[PBEsol] Mg2Hf7O16 in R-3: heat of formation = -3.45 eV/atom
[MACE-MPA-0+D3(BJ) (machine-learned potential)] orthorhombic titanium orthosilicate (TiSiO4) in Pmmm: heat of formation = -2.98 eV/atom
[SCAN] trigonal Nb3Cr2Mo4 in P-3m1 (remark: doubtful: it includes the strain energy of another functional's geometry): heat of formation = 0.04 eV/atom
[HSE06] trigonal Li3LuBi2 in P-3m1 (remark: doubtful: it includes the strain energy of another functional's geometry): heat of formation = -0.75 eV/atom
[HSE06] tetragonal Fe2MnB2 in P4/mbm (remark: doubtful: it includes the strain energy of another functional's geometry): heat of formation = -0.01 eV/atom
[MACE-MPA-0 (machine-learned potential)] trigonal K2NiCoH6 in P-3m1: heat of formation = -0.25 eV/atom
[HSE06] trigonal KMgBiI6 in P312: heat of formation = -1.06 eV/atom
[PET-MAD-S 1.6 (machine-learned potential)] orthorhombic Cu2ZnPbS2Se2 in Fmm2: heat of formation = -0.45 eV/atom
[r2SCAN] orthorhombic silver indium disulfide: heat of formation = -0.58 eV/atom
[optB86b-vdW] TaIr in Pmma (remark: doubtful: it includes the strain energy of another functional's geometry): heat of formation = -0.60 eV/atom
[r²SCAN+rVV10] tetragonal LaZr2Ru2 in I4/mmm (remark: doubtful: it includes the strain energy of another functional's geometry): heat of formation = -0.34 eV/atom
[PET-OMat-S (machine-learned potential)] monoclinic Sr2LaInTe4 in P2/m: heat of formation = -1.38 eV/atom
[PBEsol] monoclinic YWAs3 in P21/m: heat of formation = -0.10 eV/atom
[SevenNet-l3i5 (machine-learned potential)] Al5Ga3As8 in Pmm2: heat of formation = -0.45 eV/atom
[r2SCAN] rhombohedral Cd2GaBiO6 in R3: heat of formation = -1.36 eV/atom
[WC] triclinic Ag4In4S6TeSe in P1 (remark: doubtful: it includes the strain energy of another functional's geometry): heat of formation = -0.38 eV/atom
[r2SCAN] tetragonal Mo2RhCo in P4/mmm: heat of formation = 0.01 eV/atom
[RPA@r²SCAN] rhombohedral W3Ru2 in R-3m: heat of formation = 0.29 eV/atom
[MS2] ZrRuFeGe in F-43m (remark: doubtful: it includes the strain energy of another functional's geometry): heat of formation = -0.54 eV/atom
[SG4] cubic gallium(III) antimonide (GaSb) in Fm-3m: heat of formation = 0.01 eV/atom; vs experiment: GaSb (F-43m): formation enthalpy = -42 kJ/mol (298 K, thermochemical tables)
[BEEF-vdW] tetragonal Ni3Zn in I4/mmm (remark: doubtful: it includes the strain energy of another functional's geometry): heat of formation = -0.10 eV/atom
[HSE06] orthorhombic MgIn2ZnSn2 in Ibam (remark: doubtful: it includes the strain energy of another functional's geometry): heat of formation = 0.01 eV/atom
[MACE-MPA-0 (machine-learned potential)] monoclinic MoFe3B4 in Cm: heat of formation = -0.33 eV/atom
[TPSS] tetragonal CaScAl6 in P4/mmm (remark: doubtful: it includes the strain energy of another functional's geometry): heat of formation = -0.29 eV/atom
[SevenNet-0 (machine-learned potential)] monoclinic PdNi2SnIn6 in Pm (remark: doubtful: it relaxed to a cell whose proportions differ from the given one's by over 8%): heat of formation = -0.17 eV/atom
[r²SCAN+rVV10] monoclinic C3H3ClN2O3 in P21/m: heat of formation = -0.15 eV/atom
[PBEsol] tetragonal tripotassium hexafluoroaluminate (K3AlF6) in I4/mmm: heat of formation = -3.11 eV/atom; vs experiment: K3AlF6 (I41/a): formation enthalpy = -795 kcal/mol (298 K)
[TM] tetragonal Pb4HgTe5 in I4/mmm (remark: doubtful: it includes the strain energy of another functional's geometry): heat of formation = -0.28 eV/atom
[PET-OMAD-S (machine-learned potential)] tetragonal Sc4ZrN5 in I4/m: heat of formation = -2.11 eV/atom
[LDA] monoclinic CoPtPd6Si8 in Pm (remark: doubtful: it includes the strain energy of another functional's geometry): heat of formation = -0.64 eV/atom
[r²SCAN+rVV10] monoclinic Pb2SbTe2Se in Pm: heat of formation = -0.20 eV/atom
[LDA] CH3Br in P21/c (remark: doubtful: it includes the strain energy of another functional's geometry): heat of formation = -0.27 eV/atom